Computed values

compound, symmetry, system, method, remark, result, measured
triclinic tungsten thiotetrabromide (WSBr4), P-1, at p = 2 GPa, rev-vdW-DF2, -, volume per atom 26 Å^3/atom, WSBr4 (P21/c) at ambient pressure: volume 29.21 Å³/atom (diffraction)
rhombohedral lanthanum ferrite (LaFeO3), R-3c, moments alternating up-down-up-down, PBEsol, -, average distance from each atom to its closest neighbor 2.033 angstrom, -
gray As, R-3m, -2.4% biaxial strain in the (0001) plane, LDA, doubtful: it relaxed to a cell whose proportions differ from the given one's by over 8%, E(ε) − E(0) 11.23 meV/atom; average of the two in-plane principal stresses (tension taken as positive) -3.385 GPa, -
cubic hafnium oxide (HfO2), Pa-3, lattice fixed to that of PtO2, GW (G₀W₀@PBEsol), -, calculated band gap 5.8 eV, "unstrained HfO2 (monoclinic, P21/c): band gap 5.7 eV"
tetragonal AuNi4Pt5, P4/mmm, -, EAM (force field), -, second-order elastic constant C44 68.54 GPa; Hill-averaged Poisson ratio 0.391; longitudinal wave speed cL in a polycrystal 3.951 km s⁻¹; transverse sound velocity vt of the polycrystalline aggregate 1.670 km s⁻¹; Debye temperature (elastic) 237.1 K, -
monoclinic ordered GeSe0.5Te0.5, Cm, -, HSE06, -, calculated Eg (direct) 0.976 eV, -
tetragonal La3Si2, P4/mbm, lattice fixed to that of Pu3Si2, N12, -, mean density of states in a window of roughly ±0.2 eV centred on EF 0.987 states/eV per atom, -
monoclinic Bi5La6Sb, C2/m, -, r2SCAN, -, E_f -1.4 eV/atom, -